Compound; Space group; Case; Theory; Remark; Result; expt.
ordered Cs0.5Rb0.5Sb2S4; P1, #1; -; DFT-PBE; -; effective mass of electrons 0.80 m_e; -
Hf2S6Sn; C2/m, #12; -; SevenNet-0+D3(BJ) (machine-learned potential); -; bulk elastic modulus 41 GPa; -
Ca2OPbSr; P4/mmm, #123; -; DFT-PBEsol; -; bulk elastic modulus 53 GPa; -
GaInO3(11-20) surface; R3c, #161; 5.3 Å film; DFT-r2SCAN; -; ionization energy 6.98 eV; -
β-ruthenium tetraphosphide; P-1, #2; neutral P vacancy (site 2 of 6), 30-atom cell; PBE+rVV10L; doubtful: the moment doesn't fit the electron count, so bands are partly filled on this k-mesh; "cell spin magnetic moment 0.692 μB; largest atomic spin magnetic moment 0.097 μB"; -
GeIn2O7Si; Cm, #8; neutral O vacancy (site 3 of 5), 33-atom cell, from the pure elements; DFT-PBEsol; -; E_form 3.92 eV; -
nickel monoaluminide; R-3m, #166; Cd substituting for Al, 1 in 16; DFT-PBE; -; electronic DOS in a window of about ±0.4 eV centered on the Fermi energy 0.522 states/eV per atom; -
RuNiSi2; Pmn21; (010) surface, 5.5 Å film; DFT-r2SCAN; -; "average distance from each atom to its closest neighbor 2.315 Å; slab thickness between the outermost nuclei 4.461 Å; shortest interatomic contact 2.281 Å"; -
NaTl-type LiCd; Fd-3m; (111) surface, 11.5 Å film; rSCAN; -; vacuum work function 3.90 eV; -
HfTiN2; C2/m; (010) surface, 6.1 Å film; DFT (LDA); -; "average distance from each atom to its closest neighbor 2.037 Å; slab thickness between the outermost nuclei 4.525 Å; shortest interatomic contact 1.953 Å"; -
As4Be3LaY; P-6m2, #187; -; rSCAN; -; calculated band gap 0.00 eV; -
CsMgCl3; P63/mmc; (10-10) surface, 12.5 Å film; DFT-PBEsol; -; calculated direct band gap 5.149 eV; bulk CsMgCl3 (P63/mmc): band gap = 8.5 eV
cotunnite-type calcium dihydride(010) surface; Pnma, #62; 7.1 Å film; RPBE; -; calculated direct band gap 3.180 eV; -
CN2NbTa2(010) surface; Amm2, #38; 18.3 Å film; DFT-r2SCAN; -; vacuum work function 4.56 eV; -
rhombohedral lithium metaniobate(11-20) surface; R3c, #161; 5.1 Å film; PET-OMAD-S (machine-learned potential); -; specific surface energy 0.98 J/m^2; -
AlCdInO4(11-20) surface; R3m, #160; 6.7 Å film; DFT-PBE; -; "average distance from each atom to its closest neighbor 1.977 Å; slab thickness between the outermost nuclei 5.762 Å; shortest interatomic contact 1.789 Å"; -
ordered ZnGa0.5Al1.5O4; Cm, #8; neutral Zn vacancy (site 2 of 2), 28-atom cell; DFT (LDA); -; "mean outward NN displacement Δr around the defect 0.092 Å; maximum change in position of a host atom 0.123 Å"; -
ordered Sn0.5Si0.5O2; C222_1, #20; -; DFT-PBEsol; -; "lattice parameter a 7.208 Å; lattice constant b 7.238 Å; unit-cell edge length c 7.474 Å"; -
stannic selenide; -; two-dimensional crystal; PBE0@PBE; -; calculated band gap 2.09 eV; -
AlAsGa3N3; Pm, #6; -; DFT-PBEsol; -; cell volume per atom 13.5 Å³/atom; -
ordered Sn0.5Ge0.5(100) surface; Pmna, #53; 8.6 Å film, hydrogen-capped; DFT (LDA); -; electron affinity 4.06 eV; -
ordered In0.25Ga0.75Se0.75S0.25; P3m1, #156; neutral Se vacancy (site 1 of 3), 32-atom cell, from the pure elements; rVV10; doubtful: it includes the strain energy of another functional's geometry; E_form 2.56 eV; -
AlNiY; P-62m, #189; -; revPBE; -; electronic DOS in a window of about ±0.4 eV centered on the Fermi energy 0.746 states/eV per atom; -
CsRbPbSnCl6; P2/m; -; PET-OMat-S (machine-learned potential); doubtful: the cell and its end members may not have kept one structure; mixing energy relative to Cs2PbSnCl6 and Rb2PbSnCl6 in the P4/m structure 1.448 meV atom⁻¹; -